Calculated properties

When Cs<sub>2</sub>CdPbO<sub>4</sub> (P1) is calculated with MACE-MPA-0 (machine-learned potential), the ΔE<sub>f</sub> is -1.21 eV atom⁻¹.
When HfSnPt<sub>2</sub>S<sub>8</sub> (C2/m) (C2/m order with 67% unlike pairs) is calculated with r2SCAN, the unit-cell parameter a is 12.09 Å, the lattice constant b is 7.171 Å, the unit-cell parameter c is 7.323 Å, the theoretical density is 6.010 g cm⁻³ and the mean nearest-neighbour distance is 2.431 Å.
We ran PBEsol on Au<sub>12</sub>Zn<sub>3</sub>Sn (P4/mmm) and found that its theoretical density is 16.56 g cm⁻³, its mean nearest-neighbour distance is 2.828 Å, its unit-cell parameter a is 4.053 Å, its unit-cell parameter c is 16.35 Å and its average of the 12 shortest interatomic distances from the Au site is 2.875 Å.
We ran HSE06 on Sr3RuO6 (C2/m) (-0.5% uniaxial strain along [100]) and found that its net magnetic moment μ is 0.20 μB/atom.
When Ti<sub>5</sub>Al<sub>3</sub> (Cmmm) is calculated with PBEsol, the average DOS within approximately ±0.2 eV of the Fermi level is 0.862 states/eV per atom, the arithmetic mean of the Voigt and Reuss shear moduli is 67.48 GPa, the E<sub>VRH</sub> is 169.9 GPa, the VRH Poisson's ratio is 0.259, the polycrystalline longitudinal elastic wave velocity v<sub>l</sub> is 7.059 km s⁻¹ and the v<sub>t</sub> (polycrystal) is 4.026 km s⁻¹.
When MgPbHg<sub>2</sub>Te<sub>4</sub> (I-42m) is calculated with HSE06, the calculated band-gap energy is 0.78 eV.
We ran PBEsol on CuFeBr<sub>2</sub>I<sub>2</sub> (P1) (+1% biaxial strain in the (010) plane) and found that its net magnetic moment μ is 0.00 μB/atom.
When CFN (Imm2) (at 3 GPa) is calculated with rVV10, the harmonic average of the effective mass of holes over crystal directions is 2.351 m₀.
We ran HSE06 on Mo<sub>2</sub>RhAl (P4/mmm) and found that its bulk modulus K is 241 GPa.
We ran PBEsol on Rh<sub>2</sub>Co (C2/m) (+0.75% uniaxial strain along [010]) and found that its longest center-to-vertex distance in the Rh coordination polyhedron is 2.693 Å and its mean lateral strain ε<sub>lat</sub> is -0.211 %.
When C5H5FBrN (P21/m) (at 1.5 GPa) is calculated with HSE06+D3, the longest center-to-vertex distance in the N coordination polyhedron is 1.062 Å and the dilatation ΔV/V is -10.71 %.
When wurtzite-derived Mg<sub>2</sub>PN<sub>3</sub> is calculated with vdW-DF-C09, the calculated minimum direct band gap is 4.471 eV.
When Co2OS (Pmmn) is calculated with r2SCAN, the ΔE<sub>f</sub> is -0.49 eV atom⁻¹.
We ran WC on AlGa4Sb3As2 (R3m) and found that its average DOS within approximately ±0.2 eV of the Fermi level is 0.034 states/eV per atom.
When FeGaO<sub>4</sub> (I4<sub>1</sub>md) is calculated with PBEsol+DMFT, the largest screened d-shell local moment in the paramagnetic phase is 2.848 μ_B and the largest equal-time local magnetic moment of any d shell is 3.116 μ_B.
We ran MACE-MPA-0 (machine-learned potential) on Ag3Be2F7 (I4/mmm) (at 16 GPa) and found that its volume per atom is 9.7 Å³/atom.
When CoPt<sub>2</sub>Cu<sub>3</sub> (Pmmm) is calculated with PBEsol, the average DOS within approximately ±0.2 eV of the Fermi level is 0.722 states/eV per atom, the spin polarization around the Fermi energy is -47.22 %, the arithmetic mean of the Voigt and Reuss shear moduli is 79.89 GPa, the E<sub>VRH</sub> is 212.9 GPa, the maximum local spin moment is 1.852 μ_B and the orbital magnetic moment of the most magnetic element is 0.023 μ_B.
When NbIr<sub>2</sub>Co (Amm2) is calculated with HSE06, the volume per atom is 13.8 Å³/atom.
We ran SevenNet-0 (machine-learned potential) on CaOF (C2/m) (+1.2% biaxial strain in the (001) plane) and found that its volume per atom is 13.6 Å³/atom.
When NaGaP (C2/m) is calculated with r2SCAN, the volume per atom is 21.2 Å³/atom.
We ran vdW-DF-cx on CdCoF<sub>5</sub> (Immm) and found that its net magnetic moment μ is 0.50 μB/atom.
When Sr<sub>2</sub>CaGa<sub>2</sub>As<sub>4</sub> (C2/m) (-2.4% biaxial strain in the (001) plane) is calculated with r2SCAN, the longest center-to-vertex distance in the Ca coordination polyhedron is 3.290 Å and the ε<sub>zz</sub> (z normal to the (001) plane) is 1.393 %.
When HfZr3Pt4Pd8 (I4/mmm) is calculated with GAM, the ΔE<sub>f</sub> is -0.77 eV atom⁻¹.
We ran mTASK on Cd<sub>2</sub>Pb<sub>3</sub>S<sub>3</sub>Se<sub>2</sub> (R-3m) and found that its strong-absorption edge at α = 10 × 10⁴ cm⁻¹ is 2.700 eV, its reflectivity at 589 nm is 29.93 %, its real refractive index (589 nm) is 3.415, its k at 589 nm is 0.024, its real refractive index (193 nm) is 1.113 and its k at 193 nm is 2.081.
We ran PBEsol on Hg<sub>2</sub>Zn<sub>3</sub>Te<sub>5</sub> (I-4m2) (+1.5% biaxial strain in the (001) plane) and found that its calculated band-gap energy is 0.18 eV.
We ran PET-OMat-S (machine-learned potential) on CdSe (P6<sub>3</sub>/mmc) and found that its C<sub>44</sub> is 2.65 GPa, its VRH Poisson's ratio is 0.431, its polycrystalline longitudinal elastic wave velocity v<sub>l</sub> is 3.301 km s⁻¹, its v<sub>t</sub> (polycrystal) is 1.147 km s⁻¹ and its Debye temperature (elastic) is 134.4 K. Experimentally, CdSe (P63mc) has a Poisson's ratio of 0.37, a longitudinal speed of sound of 3.57 km/s (single crystal, low temperature, resonant Brillouin scattering), a transverse speed of sound of 1.54 km/s (300 K) and a Debye temperature of 181 K.
We ran PBEsol on NbMoSi (Pnma) and found that its average DOS within approximately ±0.4 eV of the Fermi level is 0.674 states/eV per atom.
We ran MGGAC on GeH<sub>3</sub>Cl (Cmc2<sub>1</sub>) (at 4 GPa) (remark: doubtful) and found that its harmonic average of the effective mass of holes over crystal directions is 1.052 m₀.
We ran PBEsol on NiLi8 (I4/mmm) and found that its volume per atom is 16.6 Å³/atom.
We ran r²SCAN+D3(BJ) on C<sub>7</sub>H<sub>3</sub>F<sub>2</sub>N (P2<sub>1</sub>/m) and found that its volume per atom is 11.3 Å³/atom. Measurements on it find a volume of 11.80 Å³/atom (172 K, diffraction).
When Ti4Te5S3 (Cm) (on the lattice of Hf4Te5S3) is calculated with r²SCAN+D3(BJ) (remark: doubtful: the average over energy may be far from the value at the Fermi level itself, and can even change the other way), the average DOS within approximately ±0.4 eV of the Fermi level is 0.412 states/eV per atom.
When GaBi<sub>5</sub> (C2/c) (at 6 GPa) is calculated with LDA, the average DOS within approximately ±0.4 eV of the Fermi level is 0.525 states/eV per atom.